compound & space group & functional & cell volume per atom [Å^3/atom] & observed \\
\hline
Sr2Cu2In2Se5S & Cm & PBEsol & 23 & - \\
Ni2O4Si spinel & - & rigid-ion Morse (force field) & 9 & volume 9.30 Å³/atom (296 K, diffraction) \\
Ba3Mg5Sb6Zn & P31m & r²SCAN & 32 & - \\
6H-I2Pb & - & MACE-MPA-0+D3(BJ) (machine-learned potential) & 43 & volume 41.84 Å³/atom (diffraction) \\
MnScSi & P4/nmm & MACE-MPA-0 (machine-learned potential) & 16 & - \\
Ga2In2STe5 & Cm & r2SCAN+D3(BJ) & 31 & - \\
In2PSb & C2 & PBEsol & 30 & - \\
CaInO4Sc & Cmc2_1 & r²SCAN & 12 & - \\
CaLa2Pt2 & P4/mbm & PET-MAD-S 1.6 (machine-learned potential) & 26 & - \\
Ag2CdSiTe4 & I-42m & PBEsol & 31 & - \\
Ag2HgSI2 & Cmc21 & PBEsol & 30 & volume 30.60 Å³/atom (diffraction) \\
fluorite-type Al2Pt & - & r²SCAN & 17 & volume 17.20 Å³/atom (diffraction) \\